When Bi2 Ge1 Te4 (#166) (-1% biaxial strain in the (0001) plane) is calculated with GFN1-xTB (tight binding), the strain energy is 1.079 meV per atom and the average of the two in-plane principal stresses (tension taken as positive) is -0.606 GPa. When Ge5 S1 Te4 (#8) (-1.2% biaxial strain in the (001) plane) is calculated with PBEsol (remark: doubtful: the gap is so narrow that the bands may be inverted), the hole effective mass (harmonic mean over directions) is 0.053 m0. We ran rev-vdW-DF2 on GaAlB2As4 (Pmm2) and found that its cell volume per atom is 19 Å³/atom. We ran PBEsol on Al1 N3 Sc1 Y1 (#8) and found that its mean distance d_avg of the 6 nearest atoms from the Al site is 2.193 angstrom. When Ag1 Cs2 F6 Y1 (#139) is calculated with HSE06, the calculated E_gap is 5.3 eV. We ran PBEsol on Ba1 Si1 (#63) (remark: doubtful) and found that its mean magnitude of the group velocity on the Fermi surface is 3.285 10⁵ m/s. We ran PBE on Al2 B2 C1 Mn5 (#166) and found that its net magnetization is 0.9 Bohr magnetons per atom. Measurements on In0.5Ga1.5O3 (alloy, monoclinic beta-Ga2O3 type (dominant), C2/m) find a band gap of 4.55 eV (film). We ran PBE+D3(BJ) on Ga3 In1 O6 (#8) (at 12 GPa) and found that its calculated E_gap is 2.2 eV. Measurements on LuGa3 (Pm-3m) find a volume of 18.11 Å³/atom (diffraction). When AuCu3-type LuGa3 is calculated with MACE-MPA-0 (machine-learned potential), the cell volume per atom is 19 Å³/atom. When In3 N2 P1 (#156) is calculated with PBE (remark: doubtful: it includes the strain energy of another functional's geometry), the formation enthalpy is 0.1 eV atom⁻¹. We ran LAK on Li3SbTe4 (Pm-3m) (remark: doubtful: it includes the strain energy of another functional's geometry) and found that its formation enthalpy is -0.2 eV atom⁻¹. When Cl2 Mo1 P2 W1 (#187) (at 3 GPa) is calculated with PBE, the density of states N(E) averaged over approximately EF ± 0.2 eV is 0.663 states/eV per atom. In the lab, unstrained Cs2 Mn1 Sn1 Te4 (Fddd) shows a volume of 41.67 Å³/atom (diffraction). When Cs2 Mn1 Sn1 Te4 (#70) (+1.2% uniaxial strain along [010]) is calculated with MACE-MPA-0 (machine-learned potential), the cell volume per atom is 45 Å³/atom. When Re1 S3 Se1 Sn1 (#156) is calculated with PBE+D3(BJ), the density of states N(E) averaged over approximately EF ± 0.4 eV is 0.422 states/eV per atom. We ran LDA on RuNi2Al (Fm-3m) (on the lattice of MnNi2Al) and found that its net magnetization is 0.2 Bohr magnetons per atom. We ran PBEsol on Al4NPSb2 (R3m) and found that its mass density is 3.799 g/cm3, its mean NN distance is 2.307 angstrom, its a-axis lattice constant is 3.897 angstrom, its length of lattice vector c is 39.53 angstrom and its mean first-shell distance ⟨R⟩ for the Al site is 2.398 angstrom. We ran PBE on Al4 Ni1 Sb1 Ti10 (#97) and found that its formation enthalpy is -0.3 eV atom⁻¹. We ran PBE on Ge8 Mo2 Ni1 Ti1 (#6) (-1% biaxial strain in the (010) plane) and found that its a-axis lattice constant is 6.524 angstrom, its lattice parameter b is 3.527 angstrom, its length of lattice vector c is 8.411 angstrom, its mass density is 7.571 g/cm3, its mean NN distance is 2.564 angstrom and its shortest Ti–X distance (X in the first shell) is 2.593 angstrom. We ran rSCAN on Nb2 Ru5 Ta2 Ti1 (#123) (remark: doubtful: it includes the strain energy of another functional's geometry) and found that its formation enthalpy is -0.4 eV atom⁻¹. Experimentally, O4 Si1 Zr1 (phase not stated) has a band gap of 6.5 eV (approximate). When O4 Si1 Zr1 (#3) is calculated with PBEsol0, the calculated E_gap is 7.2 eV. When Co5 Ni1 Ti4 (#123) (-0.5% biaxial strain in the (110) plane) is calculated with PBEsol (remark: doubtful), the density of states N(E) averaged over approximately EF ± 0.2 eV is 1.125 states/eV per atom and the maximum local spin moment is 0.377 Bohr magnetons. We ran LDA on S6 Sn2 V1 (#164) (-3% uniaxial strain along [11-20], other dimensions held) and found that its net magnetization is 0.1 Bohr magnetons per atom. We ran SevenNet-l3i5 (machine-learned potential) on Al1 As2 B1 (#160) and found that its cell volume per atom is 19 Å³/atom. We ran PBEsol on Fe2PtNi9 (Cmmm) (-0.8% uniaxial strain along [100]) and found that its calculated E_gap is 0.0 eV. When Cu3 Nb1 Ti2 (#156) is calculated with LDA, the calculated E_gap is 0.0 eV. We ran PBE+D3(BJ) on TaSnSe4 (P2/m) (on the lattice of TaSnS4) and found that its density of states N(E) averaged over approximately EF ± 0.2 eV is 0.353 states/eV per atom. We ran r2SCAN on In2 N1 Sb1 (#160) (-0.75% uniaxial strain along [11-20]) and found that its density of states N(E) averaged over approximately EF ± 0.2 eV is 0.294 states/eV per atom, its strain energy is 0.208 meV per atom and its σ (uniaxial, tension positive) is -0.398 GPa. We ran HSE06@PBE on Cd2 O6 Si1 Sn1 (#146) (-3.6% biaxial strain in the (10-10) plane) and found that its calculated smallest valence-to-conduction band gap at the same k-point is 3.490 eV. In experiments on Bi2 Tl1 (P6/mmm), the band gap is 0 eV (a metal, no gap). When Bi2 Tl1 (#191) is calculated with r2SCAN, the calculated E_gap is 0.0 eV. We ran r2SCAN+D4 on La2O3 (P-3m1) (+2.4% biaxial strain in the (10-10) plane, other dimensions held) and found that its minimum optical phonon frequency ω_min at the Γ point (imaginary modes negative) is 95.34 cm^-1. In experiments on Al (Fm-3m), the volume is 16.41 Å³/atom (diffraction). When body-centered cubic Al is calculated with MACE-MPA-0 (machine-learned potential), the cell volume per atom is 17 Å³/atom. We ran LDA on tetragonal perovskite RbTaO3 (#99) and found that its Hill shear modulus is 122.5 GPa, its Young's modulus (Voigt–Reuss–Hill average) is 303.1 GPa, its relative energy E_rel (reference: Amm2 structure) is 0.02 meV per atom, its ν_VRH is 0.237 and its polycrystalline longitudinal sound velocity is 6.583 km s⁻¹.